First-principles data

Rh, [111] axis strained uniaxially by +2.4% / DFT-PBEsol / N(E) within ~0.2 eV of EF: 1.333 states/eV per atom / mean magnitude of the group velocity on the Fermi surface: 5.965 10⁵ m/s / strain energy per atom: 12.07 meV per atom / longitudinal stress in uniaxial tension (+) or compression (−): 11.73 GPa
rhombohedral LiNiO2, at a pressure of 4 GPa / DFT-PBEsol / N(E) within ~0.2 eV of EF: 0.597 states/eV per atom / mean magnitude of the group velocity on the Fermi surface: 1.670 10⁵ m/s / degree of spin polarisation around EF: 99.90 % / maximum site-projected spin moment: 0.734 Bohr magnetons
LaPtAuGa2 (P4/nmm, no. 129) / DFT-PBEsol / N(E) within ~0.2 eV of EF: 0.530 states/eV per atom
Nb3B4 (Immm), +2% biaxial strain in the (100) plane, other dimensions held / DFT (r2SCAN) / N(E) within ~0.2 eV of EF: 0.298 states/eV per atom / strain energy per atom: 17.07 meV per atom / mean in-plane stress σ∥ (positive = tensile): 12.42 GPa
NbWMoSe6 (Cm), at 1 GPa / GFN1-xTB (tight binding) / N(E) within ~0.2 eV of EF: 0.679 states/eV per atom
FeVO4 (Cmmm, no. 65) / DFT-PBEsol (remark: doubtful) / N(E) within ~0.2 eV of EF: 0.700 states/eV per atom / degree of spin polarisation around EF: -67.19 % / maximum site-projected spin moment: 1.409 Bohr magnetons [expt.: FeVO4 (P-1): ordered moment = 4.51 μB (for Fe, the largest of three sites, along the ellipse's major axis, at 2 K, by neutron diffraction)]
WSi (P2_13, no. 198) / MS2 / N(E) within ~0.2 eV of EF: 0.565 states/eV per atom
A15 Nb3Ge (Pm-3n, no. 223) / WC (remark: doubtful: the average over energy may be far from the value at the Fermi level itself, and can even change the other way) / N(E) within ~0.2 eV of EF: 1.408 states/eV per atom
Ti2PtCuAl2 (P-6m2, no. 187), [1-100] axis strained uniaxially by -1.6% / hybrid DFT (HSE06) / N(E) within ~0.2 eV of EF: 0.571 states/eV per atom / strain energy per atom: 2.719 meV per atom / longitudinal stress in uniaxial tension (+) or compression (−): -3.606 GPa
Au5Cd4 (I4/mmm, no. 139), lattice fixed to that of Au5Ag4 / DFT (r2SCAN) / N(E) within ~0.2 eV of EF: 0.274 states/eV per atom
BaCuSO (Pmmm, no. 47), under uniaxial strain of +1.5% in the [001] direction, other dimensions fixed / HSE03+SOC / N(E) within ~0.2 eV of EF: 0.263 states/eV per atom / mean magnitude of the group velocity on the Fermi surface: 5.908 10⁵ m/s / strain energy per atom: 1.307 meV per atom / longitudinal stress in uniaxial tension (+) or compression (−): 1.365 GPa
ZrNbCoSi2 (I-4m2, no. 119) / DFT (r2SCAN) / N(E) within ~0.2 eV of EF: 0.533 states/eV per atom / degree of spin polarisation around EF: 3.65 % / shear modulus (VRH average): 62.30 GPa / Young's modulus E in the Hill approximation: 165.5 GPa / elastic constant C11: 214.3 GPa / elastic constant C12: 136.5 GPa